DFT results

- spinel Co₂ZnO₄: r2SCAN meta-GGA total magnetic moment per atom 0.0 Bohr magnetons per atom
- Ru₄Cs₃P₅ (space group C2/m): r2SCAN meta-GGA crystal density 5.39 g/cm³, energy relative to competing phases 35 meV/atom, cohesive energy 4.36 eV per atom, Fermi-level density of states 0.29 per eV per atom
- AlFeLa₂O₆ (space group P2₁/c): r²SCAN+U atomic volume 12 Å³ per atom
- CuZn (space group Cmmm): r2SCAN meta-GGA atomic volume 12 Å³ per atom [lab value: CuZn (Pm-3m): volume 12.77 Å³/atom (diffraction)]